Calculated properties

ordered Hf₀.₅Zr₀.₅O₂(010) surface (Pmmn), d_slab = 3.6 Å
functional: GGA-PBE
EA: 2.60 eV

rhombohedral lanthanum gallate (R-3c)
functional: MACE-MPA-0 (machine-learned potential)
formation energy per atom: -2.84 eV atom⁻¹

boron nitride, two-dimensional (2D) nanosheet
functional: HSE
ionization potential: 6.63 eV

InGaAlAs₃(11-20) surface (P3m1), d_slab = 6.2 Å
functional: r²SCAN+rVV10
remark: doubtful: it includes the strain energy of another functional's geometry
surface energy per unit area: 0.83 J m⁻²

alpha-NiS (P63/mmc), (10-10) surface, 9.0 Å film
functional: LDA
calculated VBM–CBM gap: 0.00 eV
measured: bulk NiS (hexagonal NiAs-type, low-temperature phase, P63/mmc): band gap = 0.15 eV (single crystal, optical reflectivity)

Mg₃S₂Se (P3m1), As substitutional on S (As_S) (site 2 of 2), on 1 of 8 sublattice sites
functional: LDA
substitution energy: 3.62 eV

Sb₂Se₂Te (R3m), two-dimensional (2D) nanosheet, 2-layer stack
functional: HSE06@PBE
remark: doubtful
EA: 4.93 eV

MoSSe (P-6m2), Cl substitutional on S (Cl_S), on 1 of 8 sublattice sites
functional: PBE+D3(BJ)
cell length a: 3.220 Å
lattice parameter c: 12.40 Å
average distance from the dopant site to its 3 nearest neighbors: 2.531 Å
volume change per atom: 0.648 %

BaSr2P2O8 (R-3m), neutral P vacancy, 26-atom cell, from the pure elements
functional: GGA-PBE
formation enthalpy: 13.04 eV

Sn₂PbS₃ (P-3m1)
functional: GGA-PBE
formation energy per atom: -0.45 eV atom⁻¹

ordered Ta₀.₂₅Nb₀.₇₅N (P-6m2)
functional: SevenNet-0 (machine-learned potential)
remark: without LO-TO splitting
maximum zone-center phonon frequency (no LO-TO splitting): 558 1/cm

cubic ReO3 (Pm-3m), neutral C interstitial, 32-atom cell, Re-rich
functional: r²SCAN
remark: doubtful: it includes the strain energy of another functional's geometry
formation enthalpy: 2.92 eV

Bi2Sb4Se9, sheet
functional: r²SCAN
EA: 4.94 eV

MoCr₂Si₆ (C222), neutral Si vacancy defect (Vac_Si) (next to 2 Cr, 3 Mo and 5 Si), 36-atom cell, chemical potentials of the pure elements
functional: GGA-PBE
formation enthalpy: 1.54 eV

layered lithium niobite, neutral Nb vacancy defect (Vac_Nb), 32-atom cell, chemical potentials of the pure elements
functional: r²SCAN
formation enthalpy: 3.91 eV

Li2ClF (P4/mmm)
functional: GGA-PBE
volume per atom: 13.2 Å^3/atom

Ta₂NbWAl₁₂ (Pmmm), Ge substitutional on Al (Ge_Al) (site 1 of 6), on 1 of 24 sublattice sites
functional: GGA-PBEsol
mean density of states in a window of roughly ±0.4 eV centred on EF: 0.241 states/eV per atom

fluorite cerium dioxide
functional: TPSS
remark: doubtful: it includes the strain energy of another functional's geometry
formation energy per atom: -3.51 eV atom⁻¹
measured: formation enthalpy = -1088.7 kJ/mol (298 K)

BeAlB (F-43m)
functional: PBE+D3(BJ)
remark: doubtful: it includes the strain energy of another functional's geometry
formation energy per atom: -0.05 eV atom⁻¹

GeSi₅C₅Sn (P3m1)
functional: GGA-PBEsol
mean density of states in a window of roughly ±0.4 eV centred on EF: 0.157 states/eV per atom

LuAl₃ (P6₃/mmc)
functional: PET-OMat-S (machine-learned potential)
formation energy per atom: -0.36 eV atom⁻¹

Ru₂CSi(100) surface (P2₁), d_slab = 4.4 Å
functional: GGA-PBEsol
surface energy per unit area: 1.99 J m⁻²

TaMoCN (P3m1), Ti substitutional on Ta (Ti_Ta) (next to 6 C), on 1 of 8 sublattice sites
functional: GGA-PBE
cell length a: 2.947 Å
lattice parameter c: 11.43 Å
average distance from the dopant site to its 6 nearest neighbors: 2.244 Å
volume change per atom: -0.553 %

HfMoAs4 (Cm)
functional: PET-OMAD-S (machine-learned potential)
formation energy per atom: -0.53 eV atom⁻¹